Q: What does BEEF-vdW give for CuF (F-43m)?
A: The lattice constant a is 4.959 Å.

Q: What does rVV10 give for SrMg3SiN4 (I41/a)?
A: The lattice constant a is 11.646 Å and the lattice constant c is 13.629 Å.
Experimentally, it has a = 11.495, c = 13.512 Å (293 K, diffraction).

Task: estimate the HSE06+D3 result for alpha-beryllium hydride (Ibam).
Answer: lattice constant a 3.960 Å, lattice constant b 8.718 Å and lattice constant c 7.486 Å
In the lab, BeH2 (Ibam) shows a = 4.16, b = 9.082, c = 7.707 Å (diffraction, on the paper's own axes).

Q: What does SCAN give for MnNa₂Ge₂Se₆ (I4/mcm)?
A: The lattice constant a is 7.821 Å and the lattice constant c is 19.043 Å.
In experiments on it, a = 7.772, c = 19.077 Å (153 K, diffraction).

Q: What does r²SCAN+rVV10 give for dicalcium cuprate (Immm)?
A: The lattice constant a is 3.228 Å, the lattice constant b is 3.764 Å and the lattice constant c is 12.114 Å.
When Ca2CuO3 (Immm) is measured, a = 3.259, b = 3.779, c = 12.239 Å (diffraction, on the paper's own axes).

Q: What does revPBE give for pyrite-type osmium disulfide?
A: The lattice constant a is 5.682 Å.
Experiment gives OsS2 (Pa-3) a = 5.619 Å (pyrite).

Q: What does vdW-DF3-opt2 give for celestine (strontium sulfate)?
A: The lattice constant a is 8.347 Å, the lattice constant b is 5.337 Å and the lattice constant c is 6.868 Å.
Experiment gives it a = 8.36 Å (synchrotron powder XRD, on the paper's own axes).

Q: What does optB88-vdW give for cerium hexaboride (Pm-3m)?
A: The lattice constant a is 4.123 Å.
When it is measured, a = 4.14 Å (CaB6 type (D21)).

Q: What does MS2 give for KYbSiS4 (P21)?
A: The lattice constant a is 6.393 Å, the lattice constant b is 6.610 Å, the lattice constant c is 8.542 Å and the cell angle β is 107.06 degrees.
Measurements on it find a = 6.316, b = 6.557, c = 8.571 Å (single crystal, 298 K, single-crystal X-ray diffraction, on the paper's own axes).

Task: estimate the vdW-DF2 result for Cs2MgGe3Se8 (P212121).
Answer: lattice constant a 7.938 Å, lattice constant b 13.207 Å and lattice constant c 18.519 Å
In the lab, it shows a = 7.663, b = 12.724, c = 17.772 Å (293 K, diffraction, on the paper's own axes).

Task: estimate the vdW-DF2 result for zinc phosphorus trisulfide (C2/m).
Answer: lattice constant a 6.199 Å, lattice constant b 10.691 Å, lattice constant c 7.040 Å and cell angle β 107.39 degrees
When Zn2P2S6 (C2/m) is measured, a = 5.97 Å (on the paper's own axes).

Q: What does r²SCAN-L give for antifluorite Mg2Ge (Fm-3m)?
A: The lattice constant a is 6.331 Å.
In the lab, it shows a = 6.393 Å (300 K).

Task: estimate the BEEF-vdW result for CdNa₂Ge₂Se₆ (Cc).
Answer: lattice constant a 7.760 Å, lattice constant b 13.494 Å, lattice constant c 12.456 Å and cell angle β 98.40 degrees

Q: What does rVV10 give for rock-salt cerium monosulfide?
A: The lattice constant a is 5.769 Å.
Experimentally, it has a = 5.763 Å (NaCl type).

Task: estimate the HSE06 result for pyrochlore Ta₂Sn₂O₇.
Answer: lattice constant a 10.617 Å
Measurements on it find a = 10.57 Å (sukulaite).

Task: estimate the r²SCAN+D4 result for MnV2O4 (Fd-3m).
Answer: lattice constant a 8.446 Å
Experimentally, it has a = 8.522 Å (cubic spinel, 298 K).